First-principles data

Experiment gives BaAu2 (P6/mmm) a volume of 27.44 Å³/atom (diffraction). Within DFT-r2SCAN, BaAu2 in P6/mmm is found to have a volume per atom of 28.4 Å^3/atom. C15H13Br2ClN2O3 in P-1 was studied in r²SCAN+rVV10, where its calculated band-gap energy equals 2.28 eV. Within r²SCAN+rVV10, C15H15NO4S in P-1 is found to have a 2p-projected electron count per N site in the occupied bands of 3.8, a centroid of the occupied N 2p PDOS (E_VBM = 0) of -5.90 eV, a 3p-projected electron count per S site in the occupied bands of 1.4 and a centroid of the occupied S 3p PDOS (E_VBM = 0) of -7.65 eV. La7PS5 in Cmcm was studied in r²SCAN+rVV10, where its average volume of lanthanum atoms by Bader partitioning equals 24.3 Å^3, its average volume of phosphorus atoms by Bader partitioning equals 31.8 Å^3 and its average volume of sulfur atoms by Bader partitioning equals 27.6 Å^3. La2Pd4Ge3As in P-4m2 was studied in DFT-r2SCAN, where its first-neighbor distance r(Pd–Ge) equals 2.50 Å, its first-neighbor distance r(Pd–As) equals 2.53 Å and its first-neighbor distance r(La–Ge) equals 3.30 Å. Ag2Au8Bi in C2/m was studied in DFT-r2SCAN, where its DOS at E_F with SOC equals 0.25 per eV per atom. Ta3Sb in P4/mmm was studied in DFT-r2SCAN, where its CIE 1976 lightness equals 78, its colour parameter a* equals 0.00, its CIE 1976 b* coordinate equals 3 and its chroma (C*_ab) equals 3. Within r²SCAN+rVV10, C15H9BrN2O3S in P-1 is found to have a 2p-projected electron count per N site in the occupied bands of 2.7, a centroid of the occupied N 2p PDOS (E_VBM = 0) of -5.37 eV, a 3p-projected electron count per S site in the occupied bands of 3.8, a centroid of the occupied S 3p PDOS (E_VBM = 0) of -3.35 eV, a 4p-projected electron count per Br site in the occupied bands of 5.0 and a centroid of the occupied Br 4p PDOS (E_VBM = 0) of -2.16 eV. Within r²SCAN+U, Sr2TiMoO6 in P21/c is found to have a formation energy from the elements of -3.04 eV per atom. Within DFT-r2SCAN, Ca3MgAl3Ge2 in P-62m is found to have an unscreened Drude plasma frequency ħω_p of 3.20 eV, a lowest plasmon frequency of 13.50 eV, an α_s (opaque sample) of 42 %, a visible transmittance T_vis at a film thickness of 10 nm of 17 %, a spectral width of the hyperbolic regime of 0.00 eV and a mean interband ε″ (800–2500 nm) of 28. CaLa2Te4 in I-42d was studied in r²SCAN+rVV10, where its bulk elastic modulus equals 48 GPa. Within r²SCAN+rVV10, bismuth in Cmmm is found to have an ε_1 at 633 nm of -35 and an ε″(633 nm) of 4.8. Within DFT-HSE06, LaBiO3 in Pnma is found to have a calculated E_g^dir of 3.86 eV, a calculated band gap with SOC of 3.55 eV and a calculated lowest direct bandgap including spin-orbit interaction of 3.58 eV. (H3O)Fe(AsF6)2F in Pnma was studied in r²SCAN+U+rVV10, where its average Fe Bader charge equals 1.63 e, its average H Bader charge equals 0.71 e, its average As Bader charge equals 3.27 e, its average O Bader charge equals -1.23 e and its average F Bader charge equals -0.70 e. Pd8Ga2P in C2/m was studied in DFT-r2SCAN, where its formation energy from the elements equals -0.53 eV per atom. CsAuNpS3 in Cmcm was studied in DFT-HSE06, where its calculated E_g^dir equals 1.92 eV. Bi2CdO4 in I41/amd was studied in DFT-r2SCAN, where its 6s-projected electron count per Bi site in the occupied bands equals 1.6, its centroid of the occupied Bi 6s PDOS (E_VBM = 0) equals -7.93 eV, its 6p-projected electron count per Bi site in the occupied bands equals 1.5, its centroid of the occupied Bi 6p PDOS (E_VBM = 0) equals -2.71 eV, its 4d-projected electron count per Cd site in the occupied bands equals 10 and its centroid of the occupied Cd 4d PDOS (E_VBM = 0) equals -6.15 eV. K5Tl3O in Cmcm was studied in DFT-r2SCAN, where its formation energy from the elements equals -0.52 eV per atom. Within DFT-r2SCAN, CaCuAs in P63/mmc is found to have a volume per atom of 19.8 Å^3/atom. SrNiSn in C2/m was studied in DFT-r2SCAN (remark: metallic, and in good metals electrons carry most of the heat), where its Pugh's ductility index (B/G) equals 1.75, its P-wave velocity V_P equals 3.51 km/s, its transverse sound velocity equals 2.00 km/s, its v_m equals 2.22 km/s, its Debye temp. equals 226 K and its minimal lattice thermal conductivity (k_min) equals 0.49 W/(m K). Zr2AlSi in Pmmn was studied in DFT-r2SCAN, where its CIE 1976 lightness equals 75, its colour parameter a* equals -1, its CIE 1976 b* coordinate equals 3 and its chroma (C*_ab) equals 3. Within DFT-r2SCAN, Hf5Zr in P-62m is found to have a rigidity modulus of 58.0 GPa, a Young's modulus of 148 GPa, a transverse contraction ratio of 0.27, a volumetric mass density of 12.1 g/cc, a bulk modulus under hydrostatic loading of 108 GPa and a universal elastic anisotropy (A_U) of 0.02. Within r²SCAN+rVV10, Na2CdGeS4 in I-4 is found to have an average Na Bader charge of 0.87 e, an average Cd Bader charge of 0.93 e, an average Ge Bader charge of 1.47 e and an average S Bader charge of -1.03 e. HfZr2C3 in P-3m1 was studied in DFT-HSE06, where its calculated band-gap energy equals 0.00 eV. Cs2La2US6 in C2/m was studied in r²SCAN+rVV10, where its absolute value of eQV_zz/h at the lanthanum nucleus equals 41.9 MHz and its maximum lanthanum nuclear quadrupole resonance (NQR) frequency equals 8.99 MHz. Within r²SCAN+U, SrFeCmRuO6 in Pc is found to have a total magnetic moment of 0.00 μB per formula unit. Within DFT-r2SCAN, ZrNi2Zn in P63/mmc is found to have an average volume of zirconium atoms by Bader partitioning of 13.7 Å^3, an average volume of nickel atoms by Bader partitioning of 14.8 Å^3 and an average volume of zinc atoms by Bader partitioning of 13.8 Å^3. Na3Sr2SbO6 in C2/m was studied in DFT-r2SCAN, where its E_g (r2SCAN, no SOC) equals 3.01 eV. Sr2CrSbO6 in C2/m was studied in r²SCAN+U, where its hydrostatic pressure coefficient of the energy gap equals 18.5 meV/GPa, its calculated band gap volume deformation potential equals -3.16 eV, its calculated slope of the minimum direct gap vs. ln(V/V_0) equals -3.16 eV, its log-log slope of magnetic moment versus volume equals 0.14 and its bulk modulus under hydrostatic loading equals 171 GPa. neodymium diselenide in P21/c was studied in r²SCAN+rVV10, where its Pugh's ductility index (B/G) equals 1.78, its P-wave velocity V_P equals 4.38 km/s, its transverse sound velocity equals 2.48 km/s, its v_m equals 2.76 km/s, its Debye temp. equals 282 K and its minimal lattice thermal conductivity (k_min) equals 0.61 W/(m K). FeCm4OS6 in P63mc was studied in DFT-r2SCAN, where its VBM offset between the two spin channels equals 0.48 eV and its CBM offset between the two spin channels equals 1.27 eV. La3Ga3Al2 in Cmcm was studied in DFT-r2SCAN, where its ω_p equals 1.88 eV, its RMS Fermi velocity equals 2.94 ×10⁵ m/s, its electrical resistivity times electron MFP equals 43.4 ×10⁻¹⁶ Ω m², its ω_p,min equals 1.13 eV, its Drude plasma energy (maximum over directions) equals 2.24 eV and its electrical resistivity times electron mean free path (ρ·λ) for transport along the best axis equals 32.9 ×10⁻¹⁶ Ω m².